DFT results

With DFT-PBEsol, we obtain for RbCo3O6 [C2/m] an average DOS within approximately ±0.2 eV of the Fermi level of 0.674 states/eV per atom, a spin polarization near the Fermi level of -89.47 % and a highest spin moment of any atom of 0.542 μB. With DFT (LDA), we obtain for cytosine monohydrate (C$_4$H$_7$N$_3$O$_2$) a hole effective mass (harmonic mean over directions) of 4.726 m_0. Calculations on yttrium orthotantalate [P-4m2, #115] (at 5 GPa) with DFT-PBEsol (remark: doubtful) yield a m$_e$* of 0.64 m_0. Calculations on Sc$_2$HfIn [P4/mmm, #123] with MS0 yield an average DOS within approximately ±0.2 eV of the Fermi level of 0.867 states/eV per atom and a ⟨v$_F$⟩ of 3.476 10⁵ m/s. Calculations on strontium iron molybdate [I4/m, #87] with PBEsol+SOC yield a net magnetic moment μ of 0.40 μB/atom. In the lab, it shows a saturation moment per atom of 0.36 μB (low temperature). Calculations on Y$_2$Cu$_2$In [P4/mbm, #127] with SG4 yield an average DOS within approximately ±0.2 eV of the Fermi level of 0.784 states/eV per atom. With DFT (r2SCAN), we obtain for cadmium metasilicate [Pnma, #62] a theoretical band gap of 3.29 eV. Measurements on CdSiO3 (P21/c) find a band gap of 5.1 eV (powder, 10 K, synchrotron UV-VUV luminescence excitation edge). Calculations on BaTiS3 [P4mm] with hybrid DFT (HSE06) yield a formation energy from the elements of -1.78 eV/atom. Calculations on Ir$_3$Ni$_2$Cu [P3m1, #156] with PET-OMat-S (machine-learned potential) yield a stiffness matrix element C44 of 71.40 GPa, a polycrystalline Poisson's ratio ν (Hill average) of 0.320, a polycrystalline longitudinal sound velocity of 4.830 km s⁻¹, a transverse wave speed c$_T$ in a polycrystalline solid of 2.486 km s⁻¹ and a Debye temperature from elastic constants of 351.3 K. With DFT (r2SCAN), we obtain for BaSrGa$_4$O$_8$ [P1, #1] a m$_e$* of 0.37 m_0. Calculations on Ti6TeS [Pm] with DFT (r2SCAN) yield an average volume per atom of 16.8 Å3/atom. With DFT (r2SCAN), we obtain for MgAg$_2$TeSe$_4$ [Imma, #74] (Imma-type order, 62% pairs of dissimilar atoms) a formation energy from the elements of -0.38 eV/atom. With rVV10+SOC, we obtain for CsOsBr$_6$ [R-3m, #166] (at 4 GPa) (remark: doubtful: a missing or small moment may come from starting with too little spin, or none) a net magnetic moment μ of 0.19 μB/atom. Calculations on n = 3 Ruddlesden–Popper Sr$_4$Ti$_3$O$_{10}$ (at 3 GPa) with DFT (r2SCAN) yield an a-axis length of 3.888 Å, a c-axis length of 28.03 Å, a crystal density of 5.126 g/cc, an avg. NN distance r$_{NN}$ of 2.099 Å, a shortest bond length from Sr to its first coordination sphere of 2.460 Å and a distance from Sr to its farthest first-shell neighbor of 2.768 Å. Experimentally, Sr4Ti3O10 (Ruddlesden-Popper n=3, I4/mmm) at ambient pressure has a = 3.9 Å. Calculations on In2Ga5As5Sb2 [R3m] with DFT (r2SCAN) yield a formation energy from the elements of -0.34 eV/atom. Calculations on monostrontium ruthenate [Imma, #74] with BLYP yield a net magnetic moment μ of 0.38 μB/atom. Experiment gives SrRuO3 (orthorhombic distorted perovskite (GdFeO3 type), Pnma) a saturation moment per atom of 0.28 μB (high-field magnetization). With hybrid DFT (HSE06), we obtain for Mn$_3$Co$_3$Ni$_2$ [Immm, #71] an average DOS within approximately ±0.2 eV of the Fermi level of 0.206 states/eV per atom, a spin polarization near the Fermi level of -0.48 % and a highest spin moment of any atom of 3.671 μB. Calculations on CrPt$_6$P [P4/mmm, #123] with MACE-MPA-0 (machine-learned potential) yield an average volume per atom of 15.1 Å3/atom. Calculations on F2I2Ru [Cmmm, no. 65] with DFT-PBEsol (remark: not the ground state) yield a highest spin moment of any atom of 0.172 μB. Calculations on VHf$_2$SeS$_5$ [Cm, #8] with hybrid DFT (HSE06) yield a highest spin moment of any atom of 1.113 μB. With PBEsol+DMFT, we obtain for Mg$_2$NiAl [P6$_3$/mmc, #194] a theoretical band gap of 0.00 eV. With SOGGA, we obtain for CuSnCl$_3$ [Pm, #6] a theoretical direct band gap of 1.951 eV. With MACE-MPA-0 (machine-learned potential), we obtain for Mg2Hg2SeTe3 [P3m1] a shear modulus (VRH average) of 12.76 GPa, a modulus of elasticity (Hill average) of 34.01 GPa, a stiffness matrix element C11 of 54.00 GPa, a stiffness matrix element C12 of 29.57 GPa, a stiffness matrix element C13 of 20.60 GPa and a stiffness matrix element C33 of 56.25 GPa. With DFT-PBEsol, we obtain for TaRhCu$_2$Ni$_2$ [Imm2, #44] a Debye temperature from elastic constants of 433.7 K.